First-principles data

formula & symmetry & case & measured & theory & remark & result \\
\hline
Mg3Pb3P2TeO14 & P321 & Ge substituting for P, 1 in 4 & undoped Mg3Pb3P2TeO14 (trigonal, P321): band gap 4.96 eV & mTASK & - & calculated widest gap near the Fermi level 5.291 eV; calculated gap between filled and empty levels 0.000 eV \\
hexagonal YFe6Si6 (10-11) & #191 & 7.4 Å film & - & r2SCAN & - & mean distance to the nearest neighbour 2.438 Å; distance between the film's outermost nuclei 6.402 Å; shortest distance between two atoms 2.365 Å \\
trigonal ScPbIO6 (11-20) & #149 & 5.4 Å film & - & HSE06 & - & ionization energy 7.76 eV \\
tetragonal KCu4S3 & #123 & neutral S interstitial, 32-atom cell, from the pure elements & - & PBEsol & - & formation energy 1.41 eV \\
orthorhombic Fr3KBr4 & #65 & - & - & HSE06 & - & shear modulus (Hill average) 5.40 GPa; Young's modulus (Hill average) 13.94 GPa; Poisson's ratio (Hill average) 0.291; longitudinal speed of sound in a polycrystal 2.047 km/s; transverse speed of sound in a polycrystal 1.111 km/s; elastic Debye temperature 101.0 K \\
Rh2Ni3 & - & thin film exposing the (0001) face, about 10 Å thick ({111} on the underlying cubic axes), with Cu for the outermost Ni & - & LDA & - & density of states within about 0.2 eV of the Fermi level 1.339 states/eV per atom; spin polarisation near the Fermi level -16.15 %; largest spin moment on one atom 0.707 μB \\
A15 Cr3Pt & Pm-3n & Mn substituting for Pt, 1 in 8 & - & r2SCAN & - & lattice constant a 4.622 Å; mean distance from the doped site to its 12 nearest neighbours 2.486 Å; change in volume per atom -0.909 % \\
trigonal V2W (10-10) & #164 & 7.3 Å film & - & r²SCAN+D3(BJ) & - & density of states within about 0.2 eV of the Fermi level 1.151 states/eV per atom \\
Mg4NbPd5 & P4/mmm & - & - & r²SCAN-L & - & density of states within about 0.2 eV of the Fermi level 0.411 states/eV per atom \\
Ga2Te5 & I4/m & Ir substituting for Ga, 1 in 8 & - & optB86b-vdW & doubtful: it includes the strain energy of another functional's geometry & substitution energy 1.86 eV \\
Fe2MnGeN & I4/mcm & - & - & MACE-MPA-0 (machine-learned potential) & not the ground state & formation energy -0.17 eV per atom \\
monoclinic NaMn3O6 (100) & #12 & 9.4 Å film & - & LDA+U & - & largest spin moment on one atom 3.813 μB \\
monoclinic InGa2S2Se & #8 & - & - & optB88-vdW & doubtful: it includes the strain energy of another functional's geometry & formation energy -0.67 eV per atom \\
trigonal La2Pd6Sn (10-11) & #164 & 11.6 Å film & - & PBEsol & - & work function 2.89 eV \\
triclinic Cu4Al4TeSe3S4 & #1 & - & - & HSE06 & doubtful: it includes the strain energy of another functional's geometry & energy of mixing from CuAlSeS and CuAlTeS in the P-4 structure 5.173 meV/atom \\
PtBi2Se & R-3m & Te substituting for Se, 1 in 7 & - & r2SCAN & - & lattice constant a 4.075 Å; mean distance from the doped site to its 6 nearest neighbours 3.172 Å; change in volume per atom 1.357 % \\
orthorhombic LaAl & #63 & Ga at the Al position (10-fold site), 1 in 16 & - & HISS & - & density of states within about 0.4 eV of the Fermi level 0.443 states/eV per atom \\
tetragonal SrPdZnSn2 (100) & #129 & 9.1 Å film & - & OFR2 & - & work function 3.85 eV \\
SnPSe3 & Pc & Te substituting for Se (site 6 of 6), 8.33% Te & - & PBEsol & - & mean distance from the doped site to its nearest neighbour 2.465 Å \\
hexagonal HfIrGe (10-10) & #186 & 11.0 Å film & bulk HfIrGe (Pnma): band gap 0 eV (a metal, no gap) & optB88-vdW & - & calculated band gap 0.00 eV \\
orthorhombic CsTl4I5 (100) & #71 & 9.9 Å film & - & PBEsol & - & surface energy 0.13 J/m² \\
orthorhombic NbWMo4 (100) & #35 & 7.9 Å film & - & r2SCAN & - & surface energy 3.48 J/m² \\
tetragonal Cs4RuO4 & #87 & - & - & r2SCAN & not the ground state & largest spin moment on one atom 1.154 μB \\
monoclinic Na5InS4 & #11 & - & - & LDA & doubtful: it includes the strain energy of another functional's geometry & formation energy -1.15 eV per atom \\